Calculated properties

optB88-vdW gives Au3Cd (Pm-3m) a V/N of 19 Å3/atom. When Au3Cd (P4/mmm) is measured, the volume is 17.46 Å³/atom (diffraction). rigid-ion Morse (force field) predicts that ScZnAlO4 (R3m) (biaxially strained by +1.5% in the (0001) plane) has a V/N of 11 Å3/atom. r²SCAN predicts that rock-salt ScN (Fm-3m) has a V/N of 11 Å3/atom. Measurements on it find a volume of 10.94 Å³/atom (diffraction). GFN1-xTB (tight binding) predicts that Sn3Ge4C (P3m1) has a V/N of 23 Å3/atom. vdW-DF-C09 gives HfZrN2 (P-6m2) a V/N of 12 Å3/atom. GGA-PBE gives LiBe2SiGe (P4/nmm) (biaxially strained by -1% in the (001) plane) a V/N of 14 Å3/atom. MACE-MPA-0 (machine-learned potential) predicts that RuIr2NbO8 (Cmm2) (uniaxial strain ∥ [001]: -0.8%) has a V/N of 11 Å3/atom. PET-OMat-S (machine-learned potential) gives CaSrZr2O6 (P4/mmm) a V/N of 14 Å3/atom. r²SCAN gives Na2Hg (I4/mcm) a V/N of 29 Å3/atom. GGA-PBEsol predicts that HfFeCoNi (Pmm2) has a V/N of 13 Å3/atom. SevenNet-0+D3(BJ) (machine-learned potential) predicts that α-cristobalite GeO2 (P41212) has a V/N of 14 Å3/atom. In the lab, GeO2 (P42/mnm) shows a volume of 9.22 Å³/atom (diffraction). LDA predicts that β-MgCl2 (P-3m1) has a V/N of 21 Å3/atom. As measured, it has a volume of 22.68 Å³/atom (diffraction). r²SCAN predicts that NiSi (Pmmn) (uniaxial strain ∥ [100]: -0.75%) has a V/N of 11 Å3/atom. Measurements on unstrained NiSi (Pnma) find a volume of 12.09 Å³/atom (diffraction). PBE+U predicts that MgGdP2 (I41/amd) has a V/N of 20 Å3/atom. GGA-PBE predicts that CePb2TaO6 (R3) (remark: doubtful) has a V/N of 16 Å3/atom. GGA-PBE predicts that MgMnOS (Cm) (+1.2% uniaxial strain along [100]) has a V/N of 14 Å3/atom. GGA-PBEsol predicts that Ni3Cu2Al5 (P4/mmm) has a V/N of 12 Å3/atom. CHGNet 0.3.0+D3(BJ) (machine-learned potential) gives CdI2-type HfSe2 a V/N of 24 Å3/atom. PET-OMat-S (machine-learned potential) gives FeCoPd (Imm2) a V/N of 12 Å3/atom. MACE-MPA-0 (machine-learned potential) predicts that Cu6TaVSe8 (P-4m2) has a V/N of 23 Å3/atom. GGA-PBE gives CsKCr4As4 (C2/m) (at 4 gigapascals) a V/N of 20 Å3/atom. LDA predicts that SrZnHf2O6 (P4/mmm) has a V/N of 13 Å3/atom. GGA-PBE predicts that RuRh (P2/m) has a V/N of 14 Å3/atom. PET-OMat-S (machine-learned potential) gives Ti5Nb2N7 (C2/m) a V/N of 10 Å3/atom.